Computed values

compound	symmetry	theory	remark	bulk modulus [GPa]	lab value
RuCoCu2	P4/mmm	DFT (PBEsol)	-	215	-
Cu6Pt	#139	MEAM (force field)	doubtful: it relaxed to a cell whose proportions differ from the given one's by over 8%	155	-
Ti5S4	#87	PET-OMAD-S (machine-learned potential)	-	100	-
HgZnCd2S4	Amm2	DFT (PBEsol)	-	64	-
VSc3O6	#148	DFT (PBEsol)	-	188	-
V6HfGe6	#191	PET-MAD-S 1.6 (machine-learned potential)	-	152	-
Ca2Cs2PSb	#99	PET-OMat-S (machine-learned potential)	-	17	-
IrTiGe	#187	PET-MAD-S 1.6 (machine-learned potential)	-	159	-
Cu7InO4	#12	MACE-MPA-0 (machine-learned potential)	-	66	-
Ta10Ge7	#162	DFT (PBEsol)	-	206	-
Fe2MnTi3	#123	DFT (PBEsol)	-	202	-
Ti4Hf3N7	#166	SevenNet-l3i5 (machine-learned potential)	-	268	-
wurtzite CdSe	#186	Stillinger-Weber (force field)	-	54	bulk modulus = 53 GPa (wurtzite)
BaGeP2	#122	MACE-MPA-0 (machine-learned potential)	-	51	-
Pt6Co5Mo	#71	EAM (force field)	-	235	-
V4N2PAs	#187	PET-OMat-S (machine-learned potential)	-	199	-
Cs2Rb2RhO4	Cm	MACE-MPA-0 (machine-learned potential)	-	24	-
PdSr2Ba6	#225	SevenNet-l3i5 (machine-learned potential)	-	27	-
Ru2EuSi2	#139	DFT (r2SCAN)	-	113	-
Ti2VPt	Ama2	hybrid DFT (HSE06)	-	197	-
BaLi2AsP	#42	DFT (PBEsol)	-	45	-
Sn4GeSiC2	#6	PET-OMat-S (machine-learned potential)	-	45	-
HfPd4Au4	I4/mmm	PET-MAD-S 1.6 (machine-learned potential)	-	136	-
LiLuSe2	R-3m	PET-MAD-S 1.6 (machine-learned potential)	-	45	-
Sn2SO3	#166	DFT (r2SCAN)	-	85	-
HgCd4S3Se2	#160	DFT (PBEsol)	-	57	-
Bi4Rh2Mg	#166	MACE-MPA-0 (machine-learned potential)	-	49	-
AuMnLa2N	#123	SevenNet-0 (machine-learned potential)	-	67	-
BiGaCsH	#156	DFT (r2SCAN)	-	23	-
SnAgY2	#123	PET-MAD-S 1.6 (machine-learned potential)	-	61	-
Al5Ga5CdO16	#8	MACE-MPA-0 (machine-learned potential)	-	171	-
LaYFe2CGe2	Cm	DFT (r2SCAN)	-	103	-